Calculated properties

TiFeH4 in P4/mmm by DFT (PBEsol) => heat of formation -0.3 eV per atom
orthorhombic NbI2Br2 in #71 by r2SCAN+D4 => heat of formation -0.8 eV per atom
hexagonal ReCN in #186 by r2SCAN meta-GGA => heat of formation 0.0 eV per atom
orthorhombic VIBr2 in #63 by r2SCAN+rVV10 => computed band gap 0.1 eV
monoclinic PtIr3S6 in #7 by r2SCAN meta-GGA => net spin moment 0.0 μB/atom
rhombohedral Ti3Fe2Os2Si in #166 by HSE06 hybrid DFT => computed band gap 0.8 eV
tetragonal Tl2AgSbSe4 in #121 by DD-r2SCANH with spin-orbit coupling => energy by which the lowest direct gap exceeds the band gap with the DD-r2SCANH functional 0.04 eV
hexagonal BOF (boron fluoride oxide) in #176 by r2SCAN+rVV10 => heat of formation -2.8 eV per atom; vs observed: B3O3F3 (phase not stated): formation enthalpy -2454 kJ/mol (298.15 K, solution calorimetry)
rhombohedral Ba2SbCl in #166 by r2SCAN meta-GGA => clamped-ion permittivity ε∞ computed with the r2SCAN functional 6.01
trigonal K2ThI6 in #162 by r2SCAN+rVV10 => atomic volume 48 Å³ per atom
monoclinic copper difluoride in #14 by r2SCAN meta-GGA => maximum magnetic moment on an individual atom 0.74 μB, magnetic polarization J 0.00 T, energy gain of the FM state over the most stable alternative spin configuration -27 meV per magnetic atom; vs observed: ordered moment 0.75 μB (monoclinic distorted rutile, for Cu, neutron powder diffraction)
orthorhombic AuTiF6 in #65 by r2SCAN meta-GGA => heat of formation -2.6 eV per atom
rhombohedral Ni2ZnGa2Bi in #166, spin polarization neglected by r2SCAN meta-GGA => compression modulus 49 GPa
orthorhombic EuIF in #62 by r2SCAN+rVV10 => net spin moment 2.3 μB/atom
cubic TiCoRuGe in #216 by r2SCAN meta-GGA => density 8.85 g/cm^3, E_compound − E_competing phases 86 meV per atom, energy of cohesion 5.44 eV per atom, density of states at the Fermi energy 0.34 per eV per atom
tetragonal NiCoFeO4 in #91 by HSE06 hybrid DFT => HSE06 band gap 1.60 eV
monoclinic CoTi2O4 in #12 by r2SCAN+U => density 4.65 g/cm^3, E_compound − E_competing phases 193 meV per atom
tetragonal RbNaPdH2 in #129 by HSE06 hybrid DFT => net spin moment 0.0 μB/atom
hexagonal YReSi in #189 by r2SCAN meta-GGA => net spin moment 0.2 μB/atom
Mn3Ni3SbAs2 in I-4m2 by r2SCAN meta-GGA => net spin moment 1.3 μB/atom
Tl3Bi2O4Br3 in P4/mmm by r2SCAN+rVV10 => heat of formation -1.1 eV per atom
cubic Rb2LiCuCl6 in #225 by r2SCAN meta-GGA => net spin moment 0.0 μB/atom
cubic Na3TlCl4 in #221 by r2SCAN+rVV10 => net spin moment 0.0 μB/atom
BaPdSn3 in I4mm by r2SCAN meta-GGA => density 7.29 g/cm^3, E_compound − E_competing phases -55 meV per atom, energy of cohesion 3.86 eV per atom, density of states at the Fermi energy 0.35 per eV per atom